First-principles data

compound & symmetry & case & theory & remark & calculated band gap [eV] & experimental value \\
\hline
SnSi3O8 & Cmmm & - & HSE06@PBE & - & 5.04 & - \\
Co$_3$Ir$_3$MoTi & P$\bar{4}$m2 & (001) biaxial strain, ε$_∥$ = +2%, ε$_⊥$ = 0 & PBEsol & - & 0.00 & - \\
VNb$_2$TaO$_{10}$ & Pm & - & PBE & - & 1.58 & - \\
hexagonal yttrium sesquioxide & P$\bar{3}$m1 & P = 10 GPa & GW (G0W0@PBE) & - & 5.90 & Y2O3 (Ia-3) at ambient pressure: band gap 5.6 eV (approximate value) \\
Ge$_2$SeTe & Pmn2$_1$ & - & PBEsol & - & 0.38 & - \\
cubic potassium metaniobate & - & - & HSE06@PBE & - & 3.38 & - \\
strontium titanium trioxide (SrTiO$_3$) & R3m & - & LAK & doubtful & 2.40 & SrTiO3 (Pm-3m): band gap 3.2 eV (298 K) \\
SnMg$_2$PBr$_3$ & P4/mmm & - & LAK & - & 0.00 & - \\
ZrSnSe4 & - & sheet, +1.5% biaxial strain in its plane & HSE06 & doubtful: the gap is so narrow that the bands may be crossed or inverted & 0.14 & - \\
CsKCl2 & Cmcm & - & PBEsol & - & 4.57 & - \\
Sc2B3N5 & R3m & - & PBE & - & 1.76 & - \\
Zn$_3$MgO$_4$ & P3m1 & (0001) biaxial strain, ε$_∥$ = +1.6%, ε$_⊥$ = 0 & HSE06@PBE & - & 2.92 & Zn3MgO4 (alloy, P63mc): band gap 3.83 eV (film, optical absorption) \\
2H-tungsten(IV) selenide & P6$_3$/mmc & under biaxial strain of +2.4% in the (0001) plane & GW (G0W0@PBE) & doubtful & 1.43 & unstrained WSe2 (2H, P63/mmc): band gap 1.2 eV (bulk, indirect) \\
ZnMgTe$_2$ & R3m & - & GW (G0W0@PBE) & - & 2.55 & - \\
Hg$_4$CsAs$_3$ & P4/mmm & - & r2SCAN & - & 0.00 & - \\
rocksalt silver monoiodide & - & - & HSE06 & - & 1.65 & AgI (phase not stated): band gap 2.8 eV (298 K) \\